- Au₅Sc₃ in P4/mmm, No. 123, pH: 7: a Pourbaix diagram (r2SCAN, with tabulated energies of ions and oxides) driving force to decompose in water at pH 7 and 1.23 V 2.68 eV per atom, share of its atoms other than O and H that dissolve or leave as gas at pH 7 and 1.23 V 0.00 %, volume of the solids with oxygen that it turns into at pH 7 and 1.23 V, over its own 0.6